DFT results

Mg2Zn3SeS4 [I-4m2] by Boltzmann equation in r²SCAN+rVV10 => proportion of κ_L due to wave-like phonon tunnelling at 300 K (Boltzmann equation, r2SCAN) 1.38 %, r2SCAN Boltzmann-transport lattice thermal conductivity anisotropy (highest/lowest direction) at 300 K 1.83, minimum over directions of the lattice thermal conductivity (LTC) at 300 K using r²SCAN with a dispersion correction 8.50 W m-1 K-1, mean relative phonon linewidth at 300 K (BTE, r2SCAN) 1.28 %, average κ_L at 300 K (BTE, r2SCAN) 13.17 W m-1 K-1
Cu(IO3)2 [P21] by r²SCAN+U (remark: without scattering by spins) => r2SCAN+U phonon thermal conductivity in the a direction at 300 K from Boltzmann transport theory 1.80 W m-1 K-1, b-axis κ_L at 300 K from the phonon BTE with r2SCAN+U 1.19 W m-1 K-1, κ_ph ∥ c (300 K, BTE, r2SCAN with Hubbard U) 1.75 W m-1 K-1, lattice thermal conductivity along the most conductive direction at 300 K (BTE, r2SCAN+U) 2.17 W m-1 K-1, average κ_L at 300 K without isotope scattering (r2SCAN+U, phonon BTE) 1.61 W m-1 K-1
LaMoO3 [Pnma] by r²SCAN+U => Λ_50 (r2SCAN+U phonon BTE, 300 K) 41.3 nm, r2SCAN+U BTE 4ph share of heat-carrying phonon scattering at T = 300 K 8.4 %
HgInPSe [R3m], temperature: 300, mass of: Hg, mass: 114.8 by Boltzmann equation in the hybrid HSE06, with Hg's mass set to 114.8 => ⟨κ_l⟩ (300 K, BTE, HSE06, one element assigned a different mass) 3.65 W m-1 K-1, largest principal value of the HSE06 BTE lattice thermal conductivity tensor at 300 K after mass substitution on one element 4.00 W m-1 K-1, phonon thermal conductivity κ_ph in the lowest-κ direction at 300 K, from the Boltzmann equation with the HSE06 hybrid functional and a modified mass for one element 2.95 W m-1 K-1, lattice thermal conductivity anisotropy ratio κ_max/κ_min at 300 K (BTE, HSE06, one element's mass changed) 1.36, average κ_L without isotope scattering at 300 K (HSE06 BTE, one element's mass modified) 3.66 W m-1 K-1, average phonon linewidth-to-frequency ratio at 300 K from the HSE06 Boltzmann transport equation with the mass of one element altered 3.28 %
Ba2Zn3Si [Cm] by Meep, on r²SCAN => polarization extinction ratio (PER) of the wire grid at 193 nm 6.1 dB, TM transmittance of the wire-grid polarizer at 193 nm 22 %
Nd2Pt3Sn5 [Cmc21] by r2SCAN => ξ_0 (clean limit, r2SCAN) 1942 nm, clean-limit London penetration depth (r2SCAN) 116 nm, r2SCAN product λ⟨ω²⟩ of EPC constant and mean square phonon frequency 48 meV², ω_log (r2SCAN) 9.1 meV
Sr3LaTa3O12 [R3m] by HSE06 => theoretical smallest direct gap 4.82 eV, calculated density 7.58 g/cc, formation energy with respect to competing phases 46 meV atom⁻¹
CuPt2S4 [P2/m] by r2SCAN (remark: without LO-TO splitting) => top zone-centre optical mode 397 1/cm
Cd3MnTe4 [I-42m], temperature: 300 by Boltzmann equation in r²SCAN (remark: without scattering by spins) => avg. lattice thermal conductivity (LTC) at 300 K with the r2SCAN meta-GGA 4.9 W m-1 K-1, worst-direction phonon thermal conductivity k_ph at 300 K (Boltzmann transport, r2SCAN) 4.77 W m-1 K-1, r2SCAN Boltzmann-transport lattice thermal conductivity anisotropy (highest/lowest direction) at 300 K 1.04
Mg2CdTeSe2 [Cmc21] by AMSET without the carriers' screening of phonons (r²SCAN's bands fitted to HSE06's, with spin-orbit coupling) => μ_p at 900 K from AMSET 1 cm² V⁻¹ s⁻¹, maximum p-type power factor at 900 K from AMSET 3.5 μW/(cm K²), AMSET thermopower at 900 K for 10¹⁹ cm⁻³ hole doping 527 μV/K, peak p-type ZT at 900 K with an assumed lattice thermal conductivity 0.28, μ_h (AMSET, 900 K, second-best axis) 1 cm² V⁻¹ s⁻¹, 1/τ_POP (holes, pure crystal, 900 K) 460.7 per ps
Ca2ZrO4 [Pbca] by r2SCAN => heat of formation -3.45 eV atom⁻¹
Cu2CdGeSe2S2 [C2] by derived from AMSET without the carriers' screening of phonons (r²SCAN's bands fitted to HSE06's, with spin-orbit coupling), and from the phonons' Boltzmann equation (r²SCAN) => peak n-type ZT at 600 K with the lattice thermal conductivity scaled from 300 K 0.224
ZrSnO3 [R-3] by HSE06+D3 => theoretical energy gap 2.82 eV
Th5As4Te [R-3m], spin-orbit: if heavy by the Boltzmann equation for a metal (on r²SCAN's electron-phonon coupling, with PBEsol's spin-orbit correction) => resistivity due to electron-phonon scattering at 300 K 36.87 μΩ·cm, phonon-limited resistivity at 300 K along the most conductive direction (r2SCAN, with any spin-orbit correction) 31.48 μΩ·cm, resistivity along the most resistive direction divided by that along the least resistive (r²SCAN, any spin-orbit correction included) 1.78, electron λ_mfp (300 K, r2SCAN, any SOC correction applied) 5.9 nm, Drude relaxation time at 300 K (r2SCAN, with any spin-orbit correction) 10.5 fs, 300 K resistivity of 8-nm-wide square nanowires from r2SCAN, corrected for spin-orbit interaction where applicable 52.0 μΩ·cm
beta-CdIn2Se4 [I-4] by AMSET without the carriers' screening of phonons (r²SCAN's bands fitted to HSE06's, with spin-orbit coupling) => POP share of the total electron scattering rate at 900 K (pure crystal) 96 %, best-to-worst-axis S²σ ratio at 900 K from AMSET, at the electron concentration that maximizes the best-axis S²σ 1.3, (S²σ)_max along the best-performing axis (n-type, T = 900 K, AMSET) 5.2 μW/(cm K²), electrical conductivity σ calculated with AMSET for 10¹⁹ cm⁻³ electron doping at 900 K 91 S/cm, electron mobility at n = 10¹⁹ cm⁻³ and 900 K (AMSET) 57 cm² V⁻¹ s⁻¹
Zr3SnO8 [P2], start: r²SCAN, carriers: holes by G₀W₀@r²SCAN, with spin-orbit coupling where it matters, averaged at 300 K, over all directions => average effective mass of holes in one-shot GW 3.39 m0
InSbSe4 [P2/m] by r²SCAN+rVV10 => calculated density 5.87 g/cc, formation energy with respect to competing phases 69 meV atom⁻¹, cohesive energy (E_coh) 3.03 eV atom⁻¹, electronic density of states at the Fermi level N(E_F) 0.11 per eV per atom
Y4GeS3 [R-3m] by r2SCAN => smallest principal value of the phonon-limited resistivity tensor at 300 K 37.56 μΩ·cm
ZrSnTe4 [Cmc21] by optB86b-vdW => total magnetic moment per atom 0.00 μB per atom
Ba8SrB6N12 [Pm-3m] by r2SCAN => incompressibility 68 GPa
high-temperature V3O5 [C2/c] by r2SCAN => calculated density 4.78 g/cc, formation energy with respect to competing phases -5 meV atom⁻¹, cohesive energy (E_coh) 6.20 eV atom⁻¹, electronic density of states at the Fermi level N(E_F) 0.44 per eV per atom [experiment: V3O5 (Magnéli phase, P2/c): density = 4.76 g/cm³]
Cu2AlBSe4 [I-4] by r2SCAN => incompressibility 83 GPa
Sc5Bi2 [Pnma] by PBEsol => theoretical energy gap 0.00 eV
Bi5Fe2O12 [C2/m] by r²SCAN+U => calculated density 8.65 g/cc, electronic density of states at the Fermi level N(E_F) 0.27 per eV per atom
ScV2O6 [Cm] by r²SCAN+U => modulus of rigidity (G) 36 GPa, modulus of elasticity in tension 99 GPa
GeSi3O8 [P3221] by r2SCAN => modulus of rigidity (G) 39 GPa, modulus of elasticity in tension 90 GPa
Ba3Ga3N5 [C2/c] by r2SCAN => atomic volume 17.4 Å³/atom [experiment: volume = 17.38 Å³/atom (293 K, diffraction)]
BaSiN2 [Cmce] by r2SCAN => κ_L along a at 300 K (BTE, r2SCAN) 10.10 W m-1 K-1, BTE-calculated b-direction phonon thermal conductivity κ_ph at 300 K in r2SCAN 3.86 W m-1 K-1, κ_L along c at 300 K (r2SCAN-BTE) 9.16 W m-1 K-1, phonon mean free path at which the normalized cumulative κ_L reaches 0.5 (BTE with r2SCAN, T = 300 K) 31.0 nm, isotopically pure average lattice thermal conductivity at 300 K (r2SCAN, BTE) 7.76 W m-1 K-1, 4ph scattering rate Γ_4ph normalised by the total rate for heat-carrying modes at 300 K (BTE with r2SCAN force constants) 5.0 %
scheelite-type CaMoO4 [I41/a] by r²SCAN with independent particles and HSE06's gap, where absorption reaches 1 per μm => optical absorption edge taken at α = 1 μm⁻¹ 5.33 eV
TiMoB2 [Amm2] by r2SCAN => atomic volume 10.3 Å³/atom
cubic BaTiO3 by r²SCAN0, of the electrons alone, at long wavelengths => double refraction 0.000, refr. index 2.261 [experiment: refractive index = 2.4 (cubic, single crystal, approximate, above Curie point, interferometry); BaTiO3 (P4mm): size of the birefringence = 0.056 (single crystal, at 546 nm, 298 K)]
zinc-blende GaN [F-43m], wavelength: 193 by HSE06 with independent particles => α at 193 nm based on the HSE06 electronic structure 25.73 per μm, electronic dielectric constant ε_∞ (HSE06, IPA) 4.77, constringence from HSE06 hybrid-functional bands 20.5 [experiment: electronic permittivity = 5.35 (zinc blende, single crystal, 300 K)]